Computed values

Within r²SCAN+rVV10, Na2BaCaBr6 (R3) is found to have a volume of 33 Å³/atom. Within r²SCAN+U, Fe5O3F7 (C2) is found to have a volume of 11 Å³/atom. Zr3Au4Ge2 (P-62m) was studied in DFT-r2SCAN, where its volume equals 19 Å³/atom. C7H2Br2FN (P21/c) was studied in r²SCAN+rVV10, where its volume equals 14 Å³/atom. MoNi2Pt6 (C2/m) was studied in DFT-r2SCAN, where its volume equals 14 Å³/atom. Pt3In5Sn (C2/c) was studied in DFT-r2SCAN, where its volume equals 22 Å³/atom. Within r²SCAN+rVV10, tantalum pentafluoride (TaF5) (Pnma) is found to have a volume of 15 Å³/atom. Experimentally, TaF5 (C2/m) has a volume of 14.23 Å³/atom (diffraction). Within DFT-r2SCAN, La5O4(SeO3)2Br3 (C2/m) is found to have a volume of 19 Å³/atom.